Calculations on hexagonal U$_{2}$Ni$_{3}$Al intermetallic (P6$_{3}$/mmc, no. 194) with DFT (r2SCAN) (remark: doubtful) yield a G$_{Hill}$ of 62.18 GPa, a Young's modulus E in the Hill approximation of 162.8 GPa, a c$_{11}$ of 211.1 GPa, a c$_{12}$ of 83.44 GPa, a c$_{13}$ of 107.0 GPa and a c$_{33}$ of 283.2 GPa.

Calculations on Z-phase NbCrN (+0.8% biaxial strain in the (100) plane) with PET-OMat-S (machine-learned potential) yield an average volume per atom of 11.5 Å³ per atom. In experiments on unstrained NbCrN (P4/nmm), the volume is 11.36 Å³/atom (diffraction).

With hybrid DFT (HSE06), we obtain for rhombohedral Cd$_{2}$HgZn$_{2}$Se$_{5}$ (cadmium mercury zinc selenide) (R3m, no. 160) a theoretical minimum direct band gap of 1.089 eV.

With MACE-MPA-0 (machine-learned potential), we obtain for tetragonal Hf$_{2}$FeIr intermetallic (P4/mmm, no. 123) a G$_{Hill}$ of 56.12 GPa, a Young's modulus E in the Hill approximation of 150.3 GPa, a c$_{11}$ of 238.5 GPa, a c$_{12}$ of 92.01 GPa, a c$_{13}$ of 130.4 GPa and a c$_{33}$ of 217.6 GPa.

With DFT-PBEsol, we obtain for cubic SrMgZrVO$_{6}$ (F$\bar{4}$3m, no. 216) an E$_{form}$ of -2.74 eV atom⁻¹.

With r²SCAN+rVV10, we obtain for hexagonal PbTe (lead telluride) (P6$_{3}$mc, no. 186) a ρ$_{calc}$ of 7.493 g cm⁻³, a mean nearest-neighbour distance of 3.006 Å, a lattice parameter a of 4.381 Å, a lattice constant c of 17.85 Å and a mean Te-site bond distance (CN = 3) of 3.006 Å. Measurements on PbTe (altaite, Fm-3m) find a density of 8.16 g/cm³ (293 K).

Calculations on trigonal Ga$_{3}$PAs$_{2}$ (P$\bar{3}$m1, no. 164) (on the lattice of In3PAs2) with DFT-PBEsol yield an electronic density of states near the Fermi level (within about 0.2 eV) of 0.626 states/eV per atom.

Calculations on CsInBiH (P3m1) with r²SCAN+rVV10 yield a photon energy at which the absorption coefficient reaches 10 μm⁻¹ of 1.611 eV, a reflectivity R(λ = 589 nm) of 30.98 %, an index of refraction at 589 nm of 3.356, an absorption index k at 589 nm of 0.687, an index of refraction at 193 nm of 0.836 and an absorption index k at 193 nm of 1.738.

Calculations on orthorhombic SrCaSn$_{2}$O$_{6}$ (strontium calcium tin oxide) (Pmn2$_{1}$, no. 31) with hybrid DFT (HSE06) yield a theoretical energy band gap of 3.78 eV.

Calculations on Sr2PbB3P3O15 (C2) (+2% uniaxial strain along [100]) with HSEsol yield a theoretical energy band gap of 6.51 eV.

Calculations on tetragonal SrMnInP (strontium manganese indium phosphide) (P4/nmm, no. 129) with EV93 yield an electronic density of states near the Fermi level (within about 0.2 eV) of 0.713 states/eV per atom, a spin polarization near the Fermi level of -3.87 % and a maximum local spin moment of 3.630 μ_B.

Calculations on In4N2AsSb (Pmm2) with DFT (LDA) yield an electronic density of states near the Fermi level (within about 0.2 eV) of 0.230 states/eV per atom.

With DFT-PBEsol, we obtain for orthorhombic Sr$_{2}$CoO$_{3}$H (Immm, no. 71) an electronic density of states near the Fermi level (within about 0.2 eV) of 0.318 states/eV per atom, a spin polarization near the Fermi level of -61.58 %, a G$_{Hill}$ of 75.84 GPa, a Young's modulus E in the Hill approximation of 189.6 GPa, a maximum local spin moment of 0.885 μ_B and a Poisson's ratio (Hill) of 0.250.

With SevenNet-l3i5 (machine-learned potential), we obtain for SrMgCu4Sn2 (R-3m) a G$_{Hill}$ of 12.63 GPa, a Young's modulus E in the Hill approximation of 35.59 GPa, a c$_{11}$ of 105.2 GPa, a c$_{12}$ of 65.56 GPa, a c$_{13}$ of 41.90 GPa and a c$_{33}$ of 85.81 GPa.

Calculations on GeSiO4 (Cc) with DFT (r2SCAN) yield an energy per atom referenced to the Cm-ordered phase with 75% unlike pairs of -3.455 meV/atom.

Calculations on monoclinic Mo$_{16}$AgAu intermetallic (C2/m, no. 12) with DFT (r2SCAN) yield an average volume per atom of 15.9 Å³ per atom.